compound	symmetry	experiment	functional	result
Lu2In3Sn3	Pmm2	-	PET-OMAD-S (machine-learned potential)	Hill-averaged shear modulus GH 16.65 GPa; Young's modulus E in the Hill approximation 45.83 GPa
germanium carbide	P3m1	-	GFN1-xTB (tight binding)	Hill-averaged shear modulus GH 108.7 GPa; Young's modulus E in the Hill approximation 265.9 GPa; stiffness matrix element C11 317.6 GPa; stiffness matrix element C12 92.07 GPa; stiffness matrix element C13 67.66 GPa
IrPtGeSi	Pm	-	PET-OMat-S (machine-learned potential)	Hill-averaged shear modulus GH 72.86 GPa; Young's modulus E in the Hill approximation 192.1 GPa
Ni2PdCoSi2Ge2	Pm	-	PET-OMat-S (machine-learned potential)	Hill-averaged shear modulus GH 56.41 GPa; Young's modulus E in the Hill approximation 150.2 GPa
CaF2	Fm-3m	shear modulus 42.8 GPa (295.5 K, Hill average of single-crystal constants), Young's modulus 110 GPa (295.5 K, Hill average of single-crystal constants), C11 165 GPa (single crystal, 220 K), C12 44.62 GPa (single crystal, 295.5 K), C44 33.9 GPa (fluorite, single crystal, 298 K)	GGA-PBE	Hill-averaged shear modulus GH 38.26 GPa; Young's modulus E in the Hill approximation 98.75 GPa; stiffness matrix element C11 153.9 GPa; stiffness matrix element C12 40.86 GPa; stiffness matrix element C44 29.32 GPa
MoIn2O6	P-31m	-	GGA-PBEsol	Hill-averaged shear modulus GH 93.04 GPa; Young's modulus E in the Hill approximation 241.0 GPa; stiffness matrix element C11 321.5 GPa; stiffness matrix element C12 146.8 GPa; stiffness matrix element C13 142.7 GPa
Al4NAs3	Pmm2	-	PET-OMat-S (machine-learned potential)	Hill-averaged shear modulus GH 44.92 GPa; Young's modulus E in the Hill approximation 113.2 GPa; Voigt-Reuss-Hill Poisson ratio ν_VRH 0.261; HV (empirical estimate) 6.783 GPa; speed of sound (longitudinal, polycrystalline) 6.127 km/s; transverse acoustic velocity vT in polycrystalline form 3.486 km/s
zincblende gallium(III) nitride	-	C11 285 GPa (4.7 K, picosecond acoustics); GaN (F-43m): Young's modulus 293 GPa (film, Berkovich nanoindentation), C12 149 GPa (film, 515 nm, 295 K, surface Brillouin scattering), C44 157.7 GPa (film, 515 nm, 295 K, surface Brillouin scattering); GaN (P63mc): shear modulus 118 GPa	DFT-LDA	Hill-averaged shear modulus GH 110.0 GPa; Young's modulus E in the Hill approximation 278.5 GPa; stiffness matrix element C11 284.8 GPa; stiffness matrix element C12 155.4 GPa; stiffness matrix element C44 156.9 GPa
HfAl2PbO6	P4/mmm	-	GGA-PBE	Hill-averaged shear modulus GH 117.7 GPa; Young's modulus E in the Hill approximation 293.2 GPa; stiffness matrix element C11 327.4 GPa; stiffness matrix element C12 151.9 GPa; stiffness matrix element C13 114.7 GPa
TaNaSeS	P-6m2	-	PET-OMAD-S+D3(BJ) (machine-learned potential)	Hill-averaged shear modulus GH 52.73 GPa; Young's modulus E in the Hill approximation 130.6 GPa; stiffness matrix element C11 163.8 GPa; stiffness matrix element C12 59.23 GPa; stiffness matrix element C13 41.64 GPa; stiffness matrix element C33 141.7 GPa
sulphur	P3_221	S (Fddd): Young's modulus 19.5 GPa; S (orthorhombic, Fddd): shear modulus 5.3 GPa (single crystal, 298 K, isotropic aggregate value)	GGA-PBEsol	Hill-averaged shear modulus GH 6.79 GPa; Young's modulus E in the Hill approximation 17.05 GPa; stiffness matrix element C11 6.88 GPa; stiffness matrix element C12 2.54 GPa; stiffness matrix element C13 6.95 GPa
HfSi5C6	P3m1	-	GFN1-xTB (tight binding)	Hill-averaged shear modulus GH 43.41 GPa; Young's modulus E in the Hill approximation 120.3 GPa; stiffness matrix element C11 342.6 GPa; stiffness matrix element C12 108.7 GPa; stiffness matrix element C13 80.61 GPa